Calculated properties

According to DFT (r2SCAN), Sr10MgRu4O20 (space group I4/m) has a single-crystal elastic constant C16 of 15.9 GPa.
At the hybrid DFT (HSE06) level, Ag3MnCl8 (space group C2/m) shows a calculated band gap of 0.64 eV.
According to r2SCAN+U shifted to the HSE06 gap, Mn2NbV3O12 (space group Pm) has a calculated absorption onset relative to the band gap of 0.19 eV, an optical absorption edge at 10 μm⁻¹ (direct transitions only) of 3.15 eV, an absorption coefficient at 589 nm from direct transitions of 0.00 per μm and a photovoltaic efficiency limit of a 0.5 μm film from direct optical transitions of 14.3 %.
At the DFT (r2SCAN) level, Ti4Fe (space group I4/mmm) shows an atomic volume of 15.4 A^3/atom.
According to r2SCAN+rVV10, C10H20Cl3NbO2 (space group P-1) has a calculated band gap of 2.37 eV.
According to DFT (r2SCAN), Ba2Pd6SiAs (space group R-3m) has an As 4s electron count per atom (filled states) of 1.5, an occupied As 4s band center relative to the Fermi level of -12.16 eV, an As 4p electron count per atom (filled states) of 3.9 and an occupied As 4p band center relative to the Fermi level of -3.98 eV.
According to DFT (r2SCAN), MgPd3B (space group Cc) has a mean imaginary part of the interband dielectric function from 800 to 2500 nm of 36.
According to DFT (r2SCAN), Fe5Rh4Pd (space group P4/mmm) has a shortest Fe–Rh distance of 2.58 Å and a shortest Fe–Pd distance of 2.63 Å.
According to hybrid DFT (HSE06), CdFeCr4S8 (space group F-43m) has a calculated Eg (direct) of 2.06 eV.
According to r2SCAN+rVV10, C20H28CuN10O8 (space group P-1) has a mean Bader basin volume V_Bader of Cu of 9.9 Å^3, a mean Bader basin volume V_Bader of C of 9.0 Å^3, a mean Bader basin volume V_Bader of O of 15.2 Å^3, a mean Bader basin volume V_Bader of N of 10.5 Å^3 and a mean Bader basin volume V_Bader of H of 6.0 Å^3.
According to r2SCAN+U+rVV10, Tl2VCl5 (space group P4/mmm) has a mh* (ab plane) of 6.0 m_e and a hole effective mass along [001] of 5.5 m_e.
At the DFT (r2SCAN) level, Au5Ge2Sb2 (space group C2/m) shows a Vzz at the Ge nucleus of 3.77 ×10²¹ V/m², a η of the EFG at Ge of 0.90, a magnitude of the Ge quadrupole coupling constant of 17.9 MHz, a highest Ge NQR frequency of 2.77 MHz, a Vzz at the Sb nucleus of 9.48 ×10²¹ V/m² and a η of the EFG at Sb of 0.46.
At the r2SCAN+rVV10 level, Tl2HI2 (space group C2/m) shows a VB1–VB2 splitting of 0.01 eV.
At the r2SCAN+rVV10 level, ZnMo6Te6 (space group C2) shows a Zn 3d PDOS at EF (states/eV/Zn atom) of 0.001, a Mo 4d PDOS at EF (states/eV/Mo atom) of 0.10, a Te 5s PDOS at EF (states/eV/Te atom) of 0.001 and a Te 5p PDOS at EF (states/eV/Te atom) of 0.022.
At the DFT (r2SCAN) level, Sr2BiGaO5 (space group Cmc2_1) shows a formation energy per atom of -2.26 eV per atom.
According to r2SCAN+rVV10, Ba2IrSi (space group R3m) has a Ba 5d PDOS at EF (states/eV/Ba atom) of 0.79, an Ir 5d PDOS at EF (states/eV/Ir atom) of 0.65 and a Si 3p PDOS at EF (states/eV/Si atom) of 0.49.
According to DFT (r2SCAN), ScPd3Sn (space group Cmcm) has a Fermi-level DOS including spin-orbit effects of 0.43 per eV per atom.
According to DFT (r2SCAN), LaIrAl3 (space group I4mm) has a Vzz at the La nucleus of 10.6 ×10²¹ V/m², a η of the EFG at La of 0.00, a magnitude of the La quadrupole coupling constant of 52.6 MHz and a highest La NQR frequency of 11.3 MHz.
At the DFT (r2SCAN) level, Y2PtAu3Al4 (space group P-4m2) shows a width of the photon-energy range with hyperbolic dispersion of 0.00 eV and a mean imaginary part of the interband dielectric function from 800 to 2500 nm of 32.
At the DFT (r2SCAN) level, Ti5Ga2As (space group Amm2) shows a DOS at the Fermi level of 0.58 per eV per atom.
According to DFT (r2SCAN), Zr4SnC2P (space group P-6m2) has a mean imaginary part of the interband dielectric function from 800 to 2500 nm of 28.
At the r2SCAN+rVV10 level, K6PdAs2 (space group R-3m) shows a shortest Pd–As distance of 2.54 Å, a shortest K–As distance of 3.27 Å and a nearest-neighbour K–K distance of 3.36 Å.
At the DFT (r2SCAN) level, K3LiSiO4 (space group P2_1/c) shows a bandgap pressure coefficient αP of 165 meV/GPa, a calculated slope of Eg versus the natural logarithm of volume of -6.57 eV, a calculated logarithmic volume derivative of the minimum direct bandgap of -6.57 eV and a bulk modulus under hydrostatic loading of 39.9 GPa.
At the hybrid DFT (HSE06) level, Tl2Te3 (space group Cc) shows a calculated band gap of 0.73 eV. When Tl2Te3 (C2/c) is measured, the band gap is 0.7 eV (single crystal, conductivity and Hall effect).